First-principles data

Formula  Space group  Case  observed  Theory  Remark  Result
YFe4Al8  I4/mmm  -  -  r²SCAN  -  maximum local magnetic moment 2.00 μ_B; magnetization 0.43 T; magnitude of the spin polarisation P at the Fermi energy 45 %; energy advantage of parallel spin alignment over the best alternative arrangement 6 meV per magnetic atom
Ti2AlB2  P-6m2  -  -  GGA-PBE  -  K0 157 GPa
ordered Na1.75Li0.25O  P-43m  -  -  HSE  -  calculated minimum direct band gap 3.73 eV
BaTiSe2S  Cmc21  -  -  r2SCAN+rVV10  -  mass density 5.01 g/cm^3; E_compound − E_competing phases 5 meV per atom; E_coh per atom 4.97 eV per atom
Cs2FeCl4  Pnma  -  -  r2SCAN+rVV10  -  G 8 GPa; Young's modulus E 20 GPa
AgIn3Te5  P1  -  Ag0.5In1.5Te2.5 (alloy): smallest direct gap 0.97 eV (298 K)  HSE  -  calculated minimum direct band gap 1.29 eV; mass density 5.67 g/cm^3; E_compound − E_competing phases 1 meV per atom
Li2SiO3  C2/m  gap: HSE06, wavelength: 157, thickness: 500  -  r2SCAN with independent particles and HSE06's gap, where absorption reaches 1 per μm  by direct transitions alone, 0.29 eV above the indirect gap  E(α = 1 μm⁻¹) 9.20 eV
KCoBr3  R-3c  -  -  r2SCAN+rVV10  -  E_f -1.13 eV per atom
BiZnO2Cl  P4mm  -  -  r2SCAN+rVV10  -  E_f -1.52 eV per atom
AcNi2Sn2  P2_1/m  without spin polarization  -  r²SCAN  -  K0 94 GPa
LaCrSiN  P4/nmm  -  -  r²SCAN  -  mass density 5.74 g/cm^3; E_coh per atom 5.14 eV per atom; DOS at EF 0.31 per eV per atom
Ba2TaMoO6  Pmma  -  -  r²SCAN  -  calculated VBM–CBM gap 0.51 eV
CsAuF4  Pm-3m  -  -  G0W0@r2SCAN (with r2SCAN's spin-orbit coupling added)  -  calculated minimum direct band gap (G0W0+SOC) 7.75 eV; smallest vertical gap minus band gap by single-shot GW including spin-orbit effects 0.00 eV
MgTiSeCl3  P2_1/m  -  -  r²SCAN  -  largest transfer integral within the frontier d-band manifold 0.635 eV; frontier d-level spread 0.15 eV; bandwidth W of the frontier d manifold 1.88 eV; dimensionality of the network of ions linked by large transfer integrals 1
Mn2NiAuSb2  R3m  -  -  r²SCAN  -  mass density 8.65 g/cm^3; E_compound − E_competing phases 15 meV per atom; E_coh per atom 3.56 eV per atom; DOS at EF 0.19 per eV per atom
Li11BiO4  P1  -  -  a learned potential, on a structure that the potential relaxed and DFT didn't  -  mean atomic volume of the structure optimised with a machine-learned potential and not with DFT 11.88 Å3/atom; formation energy from a machine-learning potential on its own relaxed structure without DFT relaxation -1.631 eV per atom; ML-potential decomposition energy (negative if stable, structure relaxed by the potential and not by DFT) 94 meV per atom
β-LiAsSe2  -  -  -  r2SCAN+D4  -  E_f -0.64 eV per atom
TlI  Fm-3m  -  TlI (Pm-3m): volume 36.99 Å³/atom (diffraction)  HSEsol  -  volume 41.7 Å3/atom
CsRb2P  Fm-3m  -  -  r²SCAN  -  net magnetization 0.00 μB per atom
MnAuSn  F-43m  -  -  r²SCAN  -  K0 91 GPa
LiScZn2Si2  P-3m1  -  -  GGA-PBE  -  volume 15.9 Å3/atom
half-Heusler LiZnP  -  -  volume 16.08 Å³/atom (diffraction)  LAK  -  volume 16.0 Å3/atom
CaNi2(BO3)2  Pnnm  -  -  r2SCAN+U  -  maximum local magnetic moment 1.71 μ_B; magnetization 0.00 T; energy advantage of parallel spin alignment over the best alternative arrangement -9.5 meV per magnetic atom
RbErBeO3  P6_3/mmc  -  -  HSE  4f levels left out  calculated VBM–CBM gap 5.03 eV